Tl2HgSiSe4 in I-42m, -1.5% biaxial strain in the (100) plane / DFT (r2SCAN) / volume: 27.3 Å³/atom
rock-salt CdS in Fm$\bar{3}$m / MACE-MPA-0 (machine-learned potential) / volume: 20.9 Å³/atom; vs observed: CdS (F-43m): volume 24.81 Å³/atom (diffraction)
ordered CaCu$_{2}$Te$_{1.5}$Se$_{0.5}$ in Cm, at 6 GPa / rev-vdW-DF2 / volume: 21.1 Å³/atom
YScIn$_{2}$N$_{4}$ in P4/mmm / MS-PBEl / volume: 13.2 Å³/atom
La$_{2}$Au$_{4}$Zn$_{2}$GaSn in C222 / DFT (PBEsol) / volume: 21.2 Å³/atom
HfNbRu2N4 in P3m1 / SevenNet-l3i5 (machine-learned potential) / volume: 13.6 Å³/atom
wurtz-stannite Cu$_{2}$ZnSiS$_{4}$, (001) in-plane biaxial strain of -0.75% / DFT (r2SCAN) / volume: 17.7 Å³/atom; vs observed: unstrained Cu2ZnSiS4 (Pmn21): volume 18.26 Å³/atom (296 K, diffraction)
D023 Pd$_{3}$In, (100) in-plane biaxial strain of -2% / DFT (r2SCAN) / volume: 15.7 Å³/atom